DFT results

Compound  Space group  Case  Theory  Remark  Result  experiment
Pb2HfZrO6  R3  -  B3LYP  -  calculated smallest direct gap 5.251 eV  -
HgSn2Pb2S5  Cm  (010) biaxial strain, ε = -0.75%  HSE06  -  calculated smallest direct gap 1.004 eV; strain energy per atom 0.858 meV/atom; mean biaxial stress (tension positive) -0.717 GPa  -
AgAlSnTe4  I-4  -  PBEsol  -  calculated smallest direct gap 0.742 eV  -
K2SeS  P63mc  +4.5% biaxial strain in the (0001) plane  revM06  -  calculated smallest direct gap 3.944 eV  -
scrutinyite-type stannic oxide  -  (001) biaxial strain, ε = +2.4%  TASK  -  calculated smallest direct gap 2.680 eV  SnO2 (Pbcn): band gap = 3.74 eV (film, optical transmission)
AgSrAsO4  Cmcm  -  MN12-SX  -  calculated smallest direct gap 3.961 eV  -
MgBaTe2  R-3m  -  BLYP  -  calculated smallest direct gap 1.798 eV  -
ordered W0.5Mo0.5S0.25Se1.75  P3m1  -  rVV10  -  calculated smallest direct gap 0.628 eV  -
CuGePS  R3m  -  HSEsol  -  calculated smallest direct gap 0.761 eV  -
ordered In0.75Ga0.25P0.75As0.25  Amm2  -  TASK  -  calculated smallest direct gap 1.427 eV  -
Lu2SrS2H4  I4/mmm  -  r2SCAN  -  calculated smallest direct gap 2.133 eV  -
ordered Mg0.5Cd0.5Se  R3m  same cell size and shape as MgZnSe2  HSE06  -  calculated smallest direct gap 2.641 eV  -
ZnSrBaAs2  Cmc2_1  -  B1WC  -  calculated smallest direct gap 1.114 eV  -
Zr2N2Se  P-3m1  -  HSE06  -  calculated smallest direct gap 2.503 eV  -
LiK2As  R3m  -  WC  doubtful: the gap is so narrow that the bands may be crossed or inverted  calculated smallest direct gap 0.098 eV  -
MgHg2ZnTe4  R3m  -  HISS  -  calculated smallest direct gap 1.265 eV; harmonic mean of the directional hole effective masses 0.190 m_e; Hill-averaged shear modulus GH 17.67 GPa; Hill-averaged Young's modulus 46.82 GPa; elastic tensor component C11 72.59 GPa; elastic tensor component C12 32.48 GPa  -
Mg2SrSb2  P-3m1  -  TASK  -  calculated smallest direct gap 3.034 eV  -
HgZn7S4Se4  P3m1  -  HSE06  -  calculated smallest direct gap 1.264 eV  -
sphalerite zinc(II) selenide  -  (110) biaxial strain, ε = -2%  WC  -  calculated smallest direct gap 1.127 eV  unstrained ZnSe (F-43m): band gap = 2.82 eV
Sr2AlNbO6  Fm-3m  +1% biaxial strain in the (001) plane  GLLB-SC  -  calculated smallest direct gap 5.358 eV  -
CaZnOSe  P63mc  on the lattice of CaZnOS  r2SCAN  -  calculated smallest direct gap 3.014 eV  -
Ga4NP3  Pmm2  -  HSEsol  -  calculated smallest direct gap 0.659 eV  -
AlYO2S  P4mm  -  DD-RSH-CAM  -  calculated smallest direct gap 5.450 eV  -
indium monotelluride  R-3m  -  rMS-RPBEl  -  calculated smallest direct gap 0.470 eV  InTe (I4/mcm): band gap = 0.22 eV (polycrystal, optical absorption)
Zn3S2Se  R3m  -  HSE06  -  calculated smallest direct gap 2.778 eV  -
La2SrO4  Cmcm  -  HSE06  -  calculated smallest direct gap 4.092 eV  -
GaCoOsHf  F-43m  -  HSE06  doubtful  calculated smallest direct gap 0.427 eV  -
LiCa2AgCl6  R3  -  PBEsol0+SOC  -  calculated smallest direct gap 5.864 eV  -
Ba2RbSbO  P4/mmm  -  ωB97X  -  calculated smallest direct gap 4.582 eV  -
ordered NaAl0.5Ga0.5S2  I-42m  same cell size and shape as Na2AlGaSe4  r²SCANh  -  calculated smallest direct gap 3.696 eV  -
ordered Ba0.5Ca0.5Ag2S2  C2/m  -  HSE06  -  calculated smallest direct gap 1.721 eV  -
Cs2NaInCl6  Fm-3m  on the lattice of Cs2AgInCl6  PBEsol  -  calculated smallest direct gap 3.153 eV  unstrained Cs2NaInCl6 (Fm-3m): optical gap = 4.9 eV (powder, UV-vis absorption)